DFT results

PET-OMat-S (machine-learned potential) run on Ba2TiSnO6 (No. 123), (001)-plane biaxial strain: +1% finished: average volume per atom = 14 Å³/atom
PET-OMAD-S+D3(BJ) (machine-learned potential) run on bismuth(III) telluride (Bi2Te3) (No. 166), (0001)-plane biaxial strain: -1.5% finished: average volume per atom = 31 Å³/atom; vs expt.: unstrained Bi2Te3 (R-3m): volume 33.95 Å³/atom (diffraction)
SCAN run on Ta4Ge3C (No. 215) finished: average volume per atom = 21 Å³/atom
DFT (PBE) run on Be12Ti (I4/mmm), +0.75% biaxial strain in the (100) plane finished: average volume per atom = 9 Å³/atom